Formula; Symmetry; Method; Volume [Å3/atom]; lab value
ThMo₂O₈; I4/m; r²SCAN; 19; ThMo2O8 (Pbca): volume 16.53 Å³/atom (diffraction)
LaCo₂Al₉; P6/mmm; r²SCAN; 17; -